Calculated properties

Compound & Symmetry & System & experiment & Method & Cell volume per atom [Å³ per atom] \\
\hline
CuPt-ordered Ga2PAs & R3m & - & - & GFN1-xTB (tight binding) & 23.2 \\
In1 Pd1 Sn1 & P3m1, no. 156 & - & - & PET-OMat-S (machine-learned potential) & 22.2 \\
Al1 In1 N8 Y6 & C2/m, no. 12 & - & - & PET-MAD-S 1.6 (machine-learned potential) & 13.6 \\
Ba1 Mn1 S3 & P63/mmc, no. 194 & - & - & MACE-MPA-0 (machine-learned potential) & 22.1 \\
Ni2 Se1 Te1 & P-6m2, no. 187 & - & - & PBEsol & 16.2 \\
HfSiC2 & Pm & - & - & PET-MAD-S 1.6 (machine-learned potential) & 12.4 \\
Al2 Ga1 In1 O6 & Cm, no. 8 & (100) biaxial strain, ε = +4.5% & - & PBEsol & 11.3 \\
VN & P63/mmc & - & VN (Fm-3m): volume 8.77 Å³/atom (diffraction) & PET-MAD-S 1.6 (machine-learned potential) & 8.6 \\
S2 Sb1 & C2/c, no. 15 & - & - & PBEsol & 23.2 \\
KAgVF6 & F-43m & - & - & PBEsol & 16.6 \\
TaNbSi2C4 & P3m1 & P3m1 order with 10% unlike pairs & - & PET-OMat-S (machine-learned potential) & 12.4 \\
Bi2Sb2SeTe5 & R3m & -2.25% biaxial strain in the (0001) plane & - & MACE-MPA-0+D3(BJ) (machine-learned potential) & 31.2 \\
inverse perovskite Ba3PbO & Pm-3m & - & volume 32.54 Å³/atom (diffraction) & PBE+D3(BJ) & 32.6 \\
W3MoS8 & P-6m2 & at 1.5 GPa & - & SevenNet-0+D3(BJ) (machine-learned potential) & 16.9 \\
C8 Si7 Zr1 & P3m1, no. 156 & - & - & r²SCAN & 11.0 \\
Mg3 O4 Zn1 & P4/mmm, no. 123 & under 10 GPa & - & MACE-MPA-0+D3(BJ) (machine-learned potential) & 9.0 \\
N2 Nb1 Ta1 & Cm, no. 8 & -1.2% strain applied along the [001] axis & - & PBEsol & 11.2 \\
Ag1 In1 S1 Te1 & I212121, no. 24 & - & - & rev-vdW-DF2 & 29.4 \\
Cu1 Eu1 S3 Sm1 & Pnma, no. 62 & - & - & PBE+U & 22.6 \\
Li2 Nb1 O6 Ta1 & R3, no. 146 & - & - & PBEsol & 11.1 \\
Ba1 Ni2 O8 Pr3 & Amm2, no. 38 & - & - & PBE+U & 13.6 \\
ZnSnN2 & R3m & +1% biaxial strain in the (0001) plane & - & r²SCAN & 13.8 \\
Nb1 W6 & Fmmm, no. 69 & -3% strain applied along the [100] axis & - & GFN1-xTB (tight binding) & 16.8 \\
cubic Laves phase ZrZn2 & - & - & volume 16.86 Å³/atom (diffraction) & PBE & 16.9 \\